DFT results

At the SevenNet-0 (machine-learned potential) level, rhombohedral RbPrS₂ [R-3m] shows an atomic volume of 30.4 A^3/atom. Measurements on RbPrS2 (R-3m) find a volume of 29.44 Å³/atom (293 K, diffraction). At the PBEsol+SOC level, tetragonal CuTa₂O₆ [P-42₁m] shows a maximum local spin moment of 0.622 μB and a maximum on-site orbital magnetic moment (absolute value) of 0.102 μB.